DFT results

- face-centered cubic Co: PBEsol DOS at the Fermi level 1.264 states/eV per atom, average Fermi velocity 3.626 10⁵ m/s, electron spin polarization in an energy window around E_F -74.71 %, largest single-site spin moment (m_max) 1.670 μ_B [lab value: Co (cubic close-packed (fcc), nanocrystalline, Fm-3m): ordered moment = 1.8 μB (film, 21.6 nm, for Co, 300 K, SQUID magnetometry)]
- TaVO₅ (P2₁/m): HSE06 computed band gap 3.26 eV
- IrSb3 (Im-3), neutral Ir-on-Sb antisite, 32-atom cell, Sb-rich: PET-MAD-S 1.6 (machine-learned potential) energy of formation 4.32 eV
- ordered Zr₀.₅Ti₀.₅S₃, sheet: PBEsol electron effective mass m* 0.55 m₀
- Lu₃GaO₆ (R-3), neutral Va_Ga defect (site 2 of 2), relative to the pure elements, supercell of 40 atoms: SevenNet-0 (machine-learned potential) energy of formation 8.88 eV
- ordered CdS₀.₆Se₀.₄ (Cm), neutral Va_Cd defect (site 1 of 5), 30-atom simulation cell: PBE (remark: doubtful) net spin magnetization integrated over the cell 0.423 μ_B, largest single-site spin moment (m_max) 0.077 μ_B
- TaSiC₂ (R3m), neutral Hᵢ defect, 28-atom simulation cell: PBE electronic density of states near the Fermi level (within about 0.4 eV) 0.310 states/eV per atom
- GaNbC2 (P63mc), (10-10) surface, 5.9 Å film: PBEsol (remark: doubtful: it includes the strain energy of another functional's geometry) surface formation energy 1.73 J m⁻²
- MoP(11-20) slab (P6₃/mmc), film 8.0 angstroms in thickness: r2SCAN work function Φ 4.46 eV
- CuPt-ordered Ga₀.₅Al₀.₅As, Cd_Ga defect, on 1 of 7 sublattice sites: LDA (remark: doubtful: it includes the strain energy of another functional's geometry) substitutional energy 1.30 eV
- WSe3 (P4/ncc): PBE+D3(BJ) length of lattice vector a 6.202 Å, c-axis lattice parameter 11.61 Å, mass per unit volume 6.257 g/cc, mean nearest-neighbor separation 2.355 Å, mean interatomic distance between tungsten and its 5 nearest neighbouring atoms 2.417 Å
- zinc-blende GaAs(110) slab, film 4.0 angstroms in thickness: PET-OMAD-S (machine-learned potential) surface formation energy 0.55 J m⁻² [lab value: surface energy = 0.76 J/m² (single crystal, (110) face, double cantilever beam)]
- L10 NiCu(110) slab, film 13.8 angstroms in thickness: MEAM (force field) surface formation energy 1.57 J m⁻²
- Bi3Sb3Se4Te5 (Cm), sheet, 2 layers: MACE-MPA-0+D3(BJ) (machine-learned potential) cleavage energy 0.42 J m⁻²
- alpha-Al, Ag_Al defect, on 1 of 27 sublattice sites: r²SCAN+D4 electronic density of states near the Fermi level (within about 0.4 eV) 0.327 states/eV per atom
- ordered Hf₀.₅Zr₀.₅SiO₄ (I-4m2), neutral Va_O defect (site 2 of 2), relative to the pure elements, supercell of 36 atoms: PBE energy of formation 5.65 eV
- TiNiGe(100) slab (Pnma), film 12.2 angstroms in thickness: revTPSS work function Φ 2.76 eV
- ordered Zr₀.₅Ti₀.₅Se₂, sheet: PBE work function Φ 5.28 eV
- PbSn(100) slab (Pmma), film 11.9 angstroms in thickness: PBEsol mean nearest-neighbor separation 2.891 Å, film thickness (nucleus to nucleus) 10.08 Å, shortest interatomic distance d_min 2.841 Å
- ordered HfGe₀.₅Si₀.₅O₄ (I-4), neutral Oᵢ defect, relative to the pure elements, supercell of 24 atoms: PBEsol (remark: doubtful: it includes the strain energy of another functional's geometry) energy of formation 1.85 eV
- 1T-HfS2 (P-3m1), sheet, 4 layers: HSE06 IP 6.86 eV
- cubic perovskite BaZrO₃: PBE polycrystalline longitudinal elastic wave velocity v_l 6.726 km/s, isotropic aggregate V_S 3.917 km/s, Debye temperature from elastic constants 522.3 K [lab value: Debye temperature = 544 K (from elastic constants, ultrasonic pulse echo)]
- HfZrS4 (P21/c), (010) surface, 9.4 Å film: HSE06@PBE IP 6.94 eV
- As₂S₃ (P-1): PBE+D3(BJ) length of lattice vector a 5.799 Å, lattice constant b 8.528 Å, c-axis lattice parameter 9.991 Å, mass per unit volume 3.456 g/cc, mean nearest-neighbor separation 2.282 Å, mean interlayer distance 4.782 Å [lab value: a = 5.758, b = 8.717, c = 10.268 Å (single crystal, single-crystal X-ray diffraction, on the paper's own axes); As2S3 (orpiment, P21/c): density = 3.489 g/cm³]
- SrCdPI (Pmm2), Hg substituting for Cd, 1 in 8: optB88-vdW (remark: doubtful: it includes the strain energy of another functional's geometry) substitutional energy 0.28 eV
- ordered Sc₀.₇₅Al₀.₂₅N(11-20) slab (R-3m), film 6.2 angstroms in thickness: HSE06 electron affinity 1.98 eV
- ordered Ge₁.₅Si₁.₅N₄ (C2), Ga_Si defect (site 1 of 2), on 1 of 6 sublattice sites: PBEsol length of lattice vector a 9.408 Å, lattice constant b 6.733 Å, c-axis lattice parameter 6.592 Å, mean dopant–neighbour distance over the 4 closest atoms 1.919 Å, lattice volume change on a per-atom basis 2.063 %
- Al₄P₂S₃ (P-6m2): PW91 (remark: doubtful) electronic density of states near the Fermi level (within about 0.4 eV) 0.184 states/eV per atom
- YTaO₄ (P2₁/c): MACE-MPA-0+D3(BJ) (machine-learned potential) ΔH_f -3.47 eV per atom [lab value: YTaO4 (M' monoclinic, P2/c): formation enthalpy = -2067 kJ/mol, or -3.571 eV/atom (powder, 298 K, oxide melt solution calorimetry with literature oxide enthalpies)]
- hcp Hf (P63/mmc), (11-20) surface, 8.0 Å film: PET-OMat-S (machine-learned potential) surface formation energy 1.84 J m⁻²
- Nb₄W₄Al₂₃Zn (I4/mmm): WC electronic density of states near the Fermi level (within about 0.4 eV) 0.352 states/eV per atom
- 4H-Ge(0001) slab, H-capped slab of thickness 19.7 Å: PBE electron affinity 4.16 eV